[LDA] MgAgIn in F-43m: lowest optical phonon frequency at Γ (imaginary shown as negative) = 140.6 1/cm
[PBEsol] 8H-carborundum, at a pressure of 2 GPa: total (electronic + ionic) dielectric constant = 10.5; vs lab value: SiC (4H, P63mc) at ambient pressure: static permittivity 9.7 (300 K)
[RPA@r2SCAN] TiSi5C6 in R3: E_form = -0.23 eV/atom
[r2SCAN] tetragonal ordered Cd0.25Zn0.75Se in No. 115, biaxially strained by +1.5% in the (110) plane, cell otherwise fixed: lowest optical phonon frequency at Γ (imaginary shown as negative) = 46.52 1/cm
[PBEsol] tetragonal Ni1 Pd1 Sn4 in No. 123: elastic stiffness coefficient c33 = 129.7 GPa, elastic stiffness coefficient c44 = 24.31 GPa, ν_VRH = 0.348, v_L (polycrystal) = 3.890 km/s, shear sound speed (polycrystalline) = 1.876 km/s, Debye temperature from elastic constants = 223.3 K
[SCAN0] Sc2InAl3N6 in P-3m1, +1.6% biaxial strain in the (0001) plane: calculated band-gap energy = 3.41 eV
[rev-vdW-DF2] tetragonal Sn1 Ti2 Zn1 in No. 139: electronic DOS in a window of about ±0.2 eV centered on the Fermi energy = 0.774 states/eV per atom, ⟨v_F⟩ = 3.296 10⁵ m/s
[r2SCAN] orthorhombic Li3 Se2 Ta1 Te2 in No. 35, uniaxially strained by -0.75% along [010]: first-shell Li bond distance (max.) = 3.292 angstrom, average strain perpendicular to the loading direction = 0.219 %
[rVV10] trigonal Hf2 S3 Se3 V1 in No. 156: lowest optical phonon frequency at Γ (imaginary shown as negative) = 20.13 1/cm
[HSE06] tetragonal Ag1 Cu2 Sb1 Te4 in No. 121, at a pressure of 4 GPa: volume per atom = 27.7 Å³ per atom
[PBEsol] tetragonal ordered Ga0.2Al0.8Sb in No. 82 (remark: doubtful): total (electronic + ionic) dielectric constant = 14.2
[r2SCANh] orthorhombic sodium sulfhydrate in No. 63: calculated band-gap energy = 4.37 eV
[PBEsol] tetragonal Ba1 Sr2 Zn1 in No. 123: electronic DOS in a window of about ±0.2 eV centered on the Fermi energy = 1.175 states/eV per atom, ⟨v_F⟩ = 3.085 10⁵ m/s, G_VRH = 10.60 GPa, aggregate Young's modulus Y (VRH) = 25.92 GPa, elastic stiffness coefficient c11 = 35.73 GPa, elastic stiffness coefficient c12 = 3.74 GPa
[MS0] monoclinic ordered MgS0.5Se0.25Te0.25 in No. 8 (remark: doubtful): CBM effective mass = 0.31 mₑ
[rev-vdW-DF2] orthorhombic SiS2 in Ibam, -1.5% uniaxial strain along [100]: lowest optical phonon frequency at Γ (imaginary shown as negative) = 86.95 1/cm
[r2SCAN] Na2YBiO4 in P2/m, at 2.5 GPa: calculated min. direct gap = 2.856 eV
[PET-OMAD-S (machine-learned potential)] hexagonal C2 Ga1 P1 Zr4 in No. 187: volume per atom = 15.9 Å³ per atom
[SevenNet-l3i5 (machine-learned potential)] Hf3WO8 in Immm: lowest optical phonon frequency at Γ (imaginary shown as negative) = 63.79 1/cm
[PBEsol+DMFT] cubic Ge1 Ni7 in No. 225, biaxially strained by +3.6% in the (001) plane, cell otherwise fixed: long-time d-shell moment in the paramagnet (maximum over sites) = 0.340 μ_B, maximum short-time (τ = 0) d-shell moment = 1.050 μ_B, quasiparticle mass enhancement = 2.147
[DD-r2SCANH] cubic K3 Se4 V1 in No. 217, in the unit cell of Tl3VSe4: calculated min. direct gap = 2.668 eV
[r2SCAN] trigonal Ni2 P2 Y1 in No. 164: electronic DOS in a window of about ±0.2 eV centered on the Fermi energy = 0.696 states/eV per atom, direction-averaged Drude plasma frequency = 4.749 eV, bare in-plane plasma frequency ω_p,ab = 4.845 eV, unscreened plasma frequency along c = 4.552 eV, mean ρ_0 × λ over crystal directions = 11.22 10⁻¹⁶ Ω m², basal-plane ρλ = 10.55 10⁻¹⁶ Ω m²
[r2SCAN+SOC] trigonal ordered In0.25Ga0.75P0.5Sb0.5 in No. 156: volume per atom = 25.8 Å³ per atom
[HSE06] chalcopyrite CGSe in No. 122: calculated band-gap energy = 1.35 eV; vs lab value: band gap 1.68 eV (bulk)
[HSE06] rhombohedral F6 K1 Rh1 in No. 148, at a pressure of 20 GPa: net magnetic moment μ = 0.25 μB/atom
[HSE06] orthorhombic Br2 Cl1 Rb3 in No. 63: calculated band-gap energy = 5.54 eV
[HSE06] orthorhombic ordered SnCl1.5Br0.5 in No. 63: calculated min. direct gap = 3.574 eV
[MS-B86bl] cubic In4 N1 Te3 in No. 221: electronic DOS in a window of about ±0.4 eV centered on the Fermi energy = 0.406 states/eV per atom
[r2SCAN] PoAlGaTe4 in I-4: lowest optical phonon frequency at Γ (imaginary shown as negative) = 64.56 1/cm, ε_∞ (isotropic average) = 10.42, static refractive index n(0) averaged over directions = 3.228
[PBEsol] trigonal Al1 La3 S6 in No. 156 (remark: doubtful): ε_∞ (isotropic average) = 9.151, static refractive index n(0) averaged over directions = 3.025
[PBEsol] rhombohedral Cd3 S3 Se2 Sn2 in No. 160, at a pressure of 2 GPa: a-axis lattice constant = 3.958 angstrom, c-axis length = 47.98 angstrom, mass per unit volume = 6.343 g/cc, mean nearest-neighbor separation = 2.747 angstrom, average Cd-site bond length (6 nearest neighbors) = 2.738 angstrom
[rVV10] patronite vanadium tetrasulphide in No. 15: volume per atom = 21.0 Å³ per atom; vs lab value: volume 20.99 Å³/atom (diffraction)
[GW (G0W0 from PBE)] cubic Cs2 F6 Ga1 Na1 in No. 225: calculated band-gap energy = 9.62 eV